* Ir2Cu3Al3 (P-6m2): DFT (PBE) density of electronic states g(E) within roughly 0.2 eV on either side of the Fermi level 0.416 states/eV per atom
* BaSrZr₂O₆ (Fm3̄m, No. 225), constrained to the BaSrTi₂O₆ lattice: DFT (PBEsol) mean nearest-neighbour distance 2.135 Å, ⟨d_NN⟩ (Zr site, 6-fold coordination) 1.971 Å
* rock-salt MgS (Fm-3m), -1% biaxial strain in the (001) plane: DFT (LDA) ε(0) 13.5 [expt.: unstrained MgS (rock salt, Fm-3m): static permittivity 11]
* Sb (Pm-3m): DFT (PBE) compression modulus 57 GPa [expt.: Sb (R-3m): bulk modulus 38.3 GPa (298 K)]
* β-NiZn (Pm3̄m, No. 221), -3.6% strain along [001], no Poisson relaxation: DFT (PBE) (remark: without LO-TO splitting) top zone-centre optical mode 257 cm-1
* Li₂ZnGe (Cmcm, No. 63): SevenNet-0 (machine-learned potential) volume per atom 17.0 Å^3/atom [expt.: Li2ZnGe (F-43m): volume 14.28 Å³/atom (diffraction)]
* PtBi₂ (P31m, No. 157), biaxial ε_∥ = -4.5%, (0001) plane: DFT (r2SCAN) volume per atom 26.0 Å^3/atom [expt.: unstrained PtBi2 (Pa-3): volume 25.09 Å³/atom (diffraction)]
* PbSi₄C₇ (P6̄, No. 174), +1.5% [11̄00] uniaxial strain: PBE+D3(BJ) volume per atom 13.6 Å^3/atom
* CdHg₄Se₅ (Imm2, No. 44): PBE0 calculated electronic band gap 0.58 eV
* Fe₂PtPd (Pmm2, No. 25): EAM (force field) compression modulus 175 GPa
* YLuSi2O7 (C2), +2% uniaxial strain along [001]: LAK calculated minimum vertical band gap 5.543 eV
* AgCdN (P6₃/mmc, No. 194): PET-OMat-S (machine-learned potential) volume per atom 16.5 Å^3/atom
* Cd₃Mg₄O₇ (Imm2, No. 44), +0.5% [010] uniaxial strain: DFT (r2SCAN) d_max from Cd to its first coordination shell 2.221 Å, mean transverse strain ε_trans -0.183 %
* galena (PbS), at 2 gigapascals: AM05 directional harmonic mean hole mass ⟨1/m_h*⟩⁻¹ 0.106 m₀ [expt.: PbS (halite, Fm-3m) at ambient pressure: hole mass 0.1 m_e (density-of-states)]
* CdHgS₂ (P3m1, No. 156): DFT (PBE) volume per atom 26.6 Å^3/atom
* Zn₂STe (P3m1, No. 156), biaxial ε_∥ = -2.25%, (112̄0) plane: PET-OMat-S (machine-learned potential) volume per atom 24.2 Å^3/atom